We ran HSE06 on CdMg4O5 [I-4m2] and found that its E_form is -2.33 eV/atom.
When Al1 Ga3 P2 Sb2 [No. 160] is calculated with SevenNet-0 (machine-learned potential), the E_form is -0.24 eV/atom.
We ran r2SCAN on Ag2 Ca1 Te2 [No. 164] and found that its E_form is -0.82 eV/atom.
We ran PBEsol on ZnCd2S2Se [Imm2] and found that its E_form is -0.65 eV/atom.
We ran SOGGA on Hf1 Pd1 Si1 [No. 62] and found that its E_form is -1.08 eV/atom.
When Nb2Ti2CN2 [Imm2] is calculated with r²SCAN+SOC, the E_form is -1.24 eV/atom.
We ran rMS-RPBEl on Al4 Ga1 N5 [No. 82] and found that its E_form is -1.10 eV/atom.
We ran PET-OMAD-S (machine-learned potential) on Al1 As1 Ga1 Sb1 [No. 25] and found that its E_form is -0.22 eV/atom.
We ran optB88-vdW on MgSnP2 [I-42d] and found that its E_form is -0.36 eV/atom.
We ran PBEsol+D3(BJ) on Cd1 Hg1 S8 Sb4 [No. 12] (remark: doubtful: it includes the strain energy of another functional's geometry) and found that its E_form is -0.39 eV/atom.
When O7 Sc2 V2 [No. 12] is calculated with LDA (remark: doubtful: it includes the strain energy of another functional's geometry), the E_form is -3.24 eV/atom.
When AgGaSSe [I212121] is calculated with WC, the E_form is -0.47 eV/atom.
When In2Te2BrI [Cm] is calculated with LDA+SOC (remark: doubtful: it includes the strain energy of another functional's geometry), the E_form is -0.54 eV/atom.
When Mo3 Se1 Te5 [No. 146] is calculated with rMS-RPBEl (remark: doubtful: it includes the strain energy of another functional's geometry), the E_form is -0.21 eV/atom.
We ran r2SCAN on SrPtSi3 [I4mm] and found that its E_form is -0.69 eV/atom.
We ran r2SCAN on Mg1 Se2 Zn1 [No. 160] and found that its E_form is -1.14 eV/atom.
When Sn1 Ti1 Zn2 [No. 123] is calculated with LDA, the E_form is -0.26 eV/atom.
We ran PBEsol on Al1 Ca1 Ga3 O7 [No. 1] and found that its E_form is -2.38 eV/atom.
When Al1 La3 [No. 221] is calculated with PBEsol, the E_form is -0.20 eV/atom.
When Cu1 Mo3 [No. 71] is calculated with SG4, the E_form is 0.27 eV/atom.
When LaAgMgCd4 [P4/mmm] is calculated with SOGGA, the E_form is -0.12 eV/atom.
We ran N12 on Ge2 Pt1 Si1 Sr1 [No. 107] and found that its E_form is -0.62 eV/atom.
When Au1 Bi1 Ca2 [No. 225] is calculated with PBEsol, the E_form is -0.83 eV/atom.
When In4 N1 P3 [No. 38] is calculated with PET-MAD-S 1.6 (machine-learned potential), the E_form is -0.20 eV/atom.
We ran r2SCAN on BaAgAuTe2 [Cmme] and found that its E_form is -0.84 eV/atom.
When Co6 Ga4 Mn1 V1 [No. 12] is calculated with r²SCAN+rVV10 (remark: doubtful), the E_form is -0.25 eV/atom.
When Al3 Pt5 [No. 65] is calculated with r2SCAN, the E_form is -0.96 eV/atom. Measurements on Al3 Pt5 (Pbam) find a formation enthalpy of -704 kJ/mol (quoted from the de Boer and Pretorius compilations).
When S2 Se2 Sn1 Ti1 [No. 5] is calculated with r2SCAN (remark: doubtful: it includes the strain energy of another functional's geometry), the E_form is -0.76 eV/atom.
We ran LDA on Nb1 Pd2 Zr3 [No. 123] (remark: doubtful: it includes the strain energy of another functional's geometry) and found that its E_form is -0.43 eV/atom.
When Au1 Ge2 Zr1 [No. 129] is calculated with mBEEF (remark: doubtful: the cell isn't fully relaxed), the E_form is -0.50 eV/atom.
We ran rSCAN on LiFeF4 [Cmmm] (remark: doubtful: it includes the strain energy of another functional's geometry) and found that its E_form is -2.77 eV/atom.
When Ba1 Bi2 Ca1 Zn1 [No. 36] is calculated with SCAN (remark: doubtful: it includes the strain energy of another functional's geometry), the E_form is -0.83 eV/atom.